Calculations on Fe2Co5Ni4Pd (space group C2/m) with DFT-PBEsol yield a density of states N(E) averaged over approximately EF ± 0.4 eV of 1.014 states/eV per atom, an electron spin polarization in an energy window around EF of -59.61 %, a largest local spin magnetic moment μ_spin of 2.747 Bohr magnetons and a formation energy referenced to the C2/m phases of Fe2Co5Ni5 and Fe2Co5Pd5 of 8.734 meV atom⁻¹. With DFT-PBEsol, we obtain for Ti replacing Ga in rhombohedral lanthanum gallate (25% Ti-doped) a calculated widest band gap in the vicinity of the Fermi level of 3.534 eV and a calculated occupied-unoccupied gap of 0.162 eV. In experiments on undoped LaGaO3 (Pnma), the band gap is 4.4 eV. Calculations on the (100) surface of MgZnO2 (space group Pna21) (11.3 Å film) with rigid-ion Morse (force field) yield a specific surface energy of 1.22 J/m2. Calculations on Ba8La (space group I4/mmm) with WC (remark: doubtful: it includes the strain energy of another functional's geometry) yield an E_form of 0.24 eV/atom. With DFT-PBEsol, we obtain for Y6In2C (space group Fm-3m) an average volume per atom of 25.2 Å^3/atom. With r²SCAN+SOC, we obtain for the ZrNbSb(100) surface (space group Pnma) (slab thickness = 11.0 Å) a calculated E_gap of 0.00 eV. Calculations on ordered Hg0.5Zn0.5S0.5Se0.5 (space group Cm) with B1WC yield a calculated widest band gap in the vicinity of the Fermi level of 0.639 eV and a calculated occupied-unoccupied gap of 0.639 eV. With DFT-PBEsol, we obtain for a neutral vacant Pb site in Rb2PbTe2 (space group Ibam) (30-atom simulation cell) (remark: doubtful: the moment doesn't fit the electron count, so bands are partly filled on this k-mesh) a calculated widest band gap in the vicinity of the Fermi level of 1.313 eV and a calculated occupied-unoccupied gap of 0.000 eV.